K2WO4 [C2/m] was studied in PBE+U, where its lattice constant a equals 12.566 Å, its lattice constant b equals 6.277 Å, its lattice constant c equals 7.683 Å and its cell angle β equals 116.27 degrees. As measured, K2WO4 (C2/m) has a = 12.39, b = 6.105, c = 7.56 Å (crystal structure determination, on the paper's own axes).
Within HISS, ZrGeTe4 [Cmc21] (on the r2SCAN+rVV10 structure) is found to have a calculated band gap of 0.94 eV. In the lab, it shows a band gap of 0.5 eV (photoresponse onset).
Within r2SCAN0, Ni2Mo3O8 [No. 186] (on the r2SCAN+U structure) is found to have a calculated band gap of 3.74 eV. When Ni2Mo3O8 (P63mc) is measured, the band gap is 1.7 eV (polar hexagonal A2Mo3O8 (kamiokite type), single crystal, optical transmittance).
orthorhombic BaBr2 was studied in r2SCAN0, where its calculated least direct gap equals 6.44 eV.
bixbyite In2O3 [No. 206] was studied in r2SCAN+D4, where its elastic constant C33 equals 256 GPa, its elastic constant C44 equals 66.0 GPa and its elastic constant C66 equals 66.0 GPa.
c-BN (on the r2SCAN+D4 structure) was studied in r²SCAN, where its electronic permittivity equals 4.45. In experiments on it, the electronic permittivity is 4.46.
Within r2SCAN+D3, otavite (CdCO3) is found to have a formation energy of -1.52 eV/atom. Measurements on it find a formation enthalpy of -751 kJ/mol (298 K).
Within HSEsol, pyrite FeS2 [No. 205] is found to have an electronic permittivity of 10.2. Measurements on FeS2 (Pa-3) find an electronic permittivity of 19.8 (298 K).
PbBrF [P4/nmm] was studied in GGA-PBEsol, where its formation energy equals -1.65 eV/atom.
Within RPBE, C [No. 227] is found to have a TO phonon at Γ of 1278 cm⁻¹ and a LO phonon at Γ of 1278 cm⁻¹. Measurements on C (Fd-3m) find a zone-centre TO phonon of 1332.3 cm⁻¹ (diamond, unstressed, approximate value, Raman) and a zone-centre LO phonon of 1332 cm⁻¹ (diamond).
Within rVV10, chalcopyrite CdSnAs2 is found to have a longitudinal speed of sound of 3.76 km/s, a transverse speed of sound of 1.99 km/s and a Debye temperature of 211 K. Measurements on CdSnAs2 (I-42d) find a transverse speed of sound of 2.06 km/s and a Debye temperature of 223 K (from elastic constants).
SiB6 [Pm-3m] was studied in vdW-DF2, where its isotropic shear modulus equals 38.1 GPa, its isotropic Young's modulus equals 105 GPa, its isotropic Poisson's ratio equals 0.375, its elastic constant C11 equals 378 GPa, its elastic constant C12 equals 20.2 GPa and its elastic constant C13 equals 20.2 GPa. In experiments on SiB6 (orthorhombic, Pnnm), the Young's modulus is 330 GPa.